Simulation summary

brownmillerite (tetracalcium aluminoferrite) by DFT (r2SCAN) => largest atomic magnetic moment 3.76 μB, magnetization 0.00 T, energy by which FM order is favored over the best competing order -227 meV per magnetic atom
orthorhombic Ir₂RuLaSi₂ (Imma, #74) by DFT (r2SCAN) => largest atomic magnetic moment 0.19 μB, magnetization 0.02 T, magnitude of the spin polarisation P at the Fermi energy 9 %, energy by which FM order is favored over the best competing order 0.0 meV per magnetic atom
hexagonal ZrTlSe₂ (P6₃/mmc, #194) by DFT (r2SCAN) => largest atomic magnetic moment 0.45 μB, magnetization 0.11 T, magnitude of the spin polarisation P at the Fermi energy 45 %, energy by which FM order is favored over the best competing order 1 meV per magnetic atom
cubic CaCu₃Ti₄O₁₂ (calcium copper titanate) (Im-3, #204) by DFT (r2SCAN) => largest atomic magnetic moment 0.64 μB, magnetization 0.00 T, energy by which FM order is favored over the best competing order -6 meV per magnetic atom; vs measured: ordered moment = 0.796 μB (for Cu, at 2 K, by neutron diffraction, on a single crystal)
tetragonal K₂AgF₄ (potassium tetrafluoroargentate(II)) (I4/mmm, #139) by DFT (r2SCAN) (remark: the magnetic order is undecided) => largest atomic magnetic moment 0.19 μB, magnetization 0.03 T, magnitude of the spin polarisation P at the Fermi energy 75 %, energy by which FM order is favored over the best competing order 0.0 meV per magnetic atom
orthorhombic Fe₄Sr₄O₁₁ (Cmmm, #65) by r²SCAN+U => largest atomic magnetic moment 3.71 μB, magnetization 0.00 T, magnitude of the spin polarisation P at the Fermi energy 0.0 %, energy by which FM order is favored over the best competing order -62.3 meV per magnetic atom; vs measured: ordered moment = 3.55 μB (for Fe, the largest, as the other Fe site stays paramagnetic)
monoclinic PdCoO₄ (P2/m, #10) by DFT (r2SCAN) (remark: the magnetic order is undecided) => largest atomic magnetic moment 0.58 μB, magnetization 0.21 T, magnitude of the spin polarisation P at the Fermi energy 99 %, energy by which FM order is favored over the best competing order 1 meV per magnetic atom
TlBaLaCuO5 (P4/nmm) by DFT (r2SCAN) => largest atomic magnetic moment 0.49 μB, magnetization 0.00 T, energy by which FM order is favored over the best competing order -72 meV per magnetic atom
trigonal Mn₅Cl₆ (P-31m, #162) by DFT (r2SCAN) => largest atomic magnetic moment 4.72 μB, magnetization 0.16 T, energy by which FM order is favored over the best competing order -115 meV per magnetic atom
trigonal CrTl₂F₆ (P-3m1, #164) by DFT (r2SCAN) => largest atomic magnetic moment 1.62 μB, magnetization 0.00 T, energy by which FM order is favored over the best competing order 0.0 meV per magnetic atom
orthorhombic Eu₂OHF₃ (Pmn2₁, #31) by DFT (r2SCAN) (remark: the magnetic order is undecided) => largest atomic magnetic moment 6.76 μB, magnetization 1.79 T, energy by which FM order is favored over the best competing order 0.0 meV per magnetic atom
orthorhombic MnF₂·H₂O (Amm2, #38) by r²SCAN+U => largest atomic magnetic moment 4.17 μB, magnetization 0.00 T, energy by which FM order is favored over the best competing order -11 meV per magnetic atom
trigonal V₂NaF₆ (P-31m, #162) by r²SCAN+rVV10 (remark: the magnetic order is undecided) => largest atomic magnetic moment 1.88 μB
tetragonal VCrAsO₆ (P4₂nm, #102) by DFT (r2SCAN) => largest atomic magnetic moment 2.29 μB, magnetization 0.00 T
rhombohedral CoMn₃Sb₂ (R3m, #160) by DFT (r2SCAN) => largest atomic magnetic moment 4.07 μB, magnetization 0.66 T, magnitude of the spin polarisation P at the Fermi energy 63 %, energy by which FM order is favored over the best competing order -93.7 meV per magnetic atom
hexagonal TiZr₂Te₃ (P6₃/mmc, #194) by DFT (r2SCAN) => largest atomic magnetic moment 1.33 μB, magnetization 0.00 T, magnitude of the spin polarisation P at the Fermi energy 0.0 %, energy by which FM order is favored over the best competing order -144.6 meV per magnetic atom
Eu3O2(OH)2 (R-3m) by DFT-PBE => largest atomic magnetic moment 6.65 μB, magnetization 1.91 T, magnitude of the spin polarisation P at the Fermi energy 100 %, energy by which FM order is favored over the best competing order 1 meV per magnetic atom
monoclinic Co₂AsO₆ (C2/m, #12) by r²SCAN+U => largest atomic magnetic moment 1.10 μB, magnetization 0.00 T, energy by which FM order is favored over the best competing order -1 meV per magnetic atom
orthorhombic TcTiPb₂O₆ (Pnc2, #30) by r²SCAN+U => largest atomic magnetic moment 1.49 μB, magnetization 0.00 T, energy by which FM order is favored over the best competing order -269 meV per magnetic atom
monoclinic MnKFr₂O₄ (P2₁/m, #11) by r²SCAN+U => largest atomic magnetic moment 1.54 μB, magnetization 0.00 T, energy by which FM order is favored over the best competing order -1 meV per magnetic atom
orthorhombic NaFe₂P₂O₈ (Pmma, #51) by r²SCAN+U => largest atomic magnetic moment 3.77 μB, magnetization 0.00 T, magnitude of the spin polarisation P at the Fermi energy 0.0 %, energy by which FM order is favored over the best competing order -9 meV per magnetic atom
tetragonal Ta₂RuN₂ (I4/mmm, #139) by DFT (r2SCAN) => largest atomic magnetic moment 0.71 μB, magnetization 0.19 T, magnitude of the spin polarisation P at the Fermi energy 60 %, energy by which FM order is favored over the best competing order 12.1 meV per magnetic atom
monoclinic Gd₂NaF₇ (C2, #5) by DFT-PBE => largest atomic magnetic moment 6.83 μB, magnetization 0.00 T, energy by which FM order is favored over the best competing order 0.0 meV per magnetic atom
AlCrF5 (C2/c) by r²SCAN+U => largest atomic magnetic moment 3.10 μB, magnetization 0.55 T
Fe3Ru2F15 (P-1) by r²SCAN+rVV10 => largest atomic magnetic moment 3.98 μB, magnetization 0.35 T, magnitude of the spin polarisation P at the Fermi energy 100 %, energy by which FM order is favored over the best competing order -62 meV per magnetic atom
cubic NiMnLiSi (F-43m, #216) by DFT (r2SCAN) => largest atomic magnetic moment 3.65 μB, magnetization 1.01 T, magnitude of the spin polarisation P at the Fermi energy 42 %, energy by which FM order is favored over the best competing order 36 meV per magnetic atom
monoclinic CrBaF₄ (C2/m, #12) by r²SCAN+U => largest atomic magnetic moment 2.92 μB, magnetization 0.00 T, energy by which FM order is favored over the best competing order -39 meV per magnetic atom
tetragonal Re₂HfBa₃O₉ (P4/mmm, #123) by DFT (r2SCAN) => largest atomic magnetic moment 1.18 μB, magnetization 0.28 T
triclinic Mn₃LiO₆ (P1, #1) by r²SCAN+U => largest atomic magnetic moment 3.32 μB, magnetization 0.00 T, energy by which FM order is favored over the best competing order -4 meV per magnetic atom
cubic CuNiMnGe (F-43m, #216) by DFT (r2SCAN) => largest atomic magnetic moment 3.73 μB, magnetization 0.96 T, magnitude of the spin polarisation P at the Fermi energy 4 %, energy by which FM order is favored over the best competing order 52.8 meV per magnetic atom
monoclinic CrAs₂O₇ (C2/c, #15) by r²SCAN+U (remark: the magnetic order is undecided) => largest atomic magnetic moment 1.73 μB, magnetization 0.18 T, energy by which FM order is favored over the best competing order 0.0 meV per magnetic atom
orthorhombic AlBeFe₂Mn₄ (Pmm2, #25) by r²SCAN+rVV10 => largest atomic magnetic moment 3.33 μB, magnetization 0.00 T, magnitude of the spin polarisation P at the Fermi energy 0.0 %, energy by which FM order is favored over the best competing order -107 meV per magnetic atom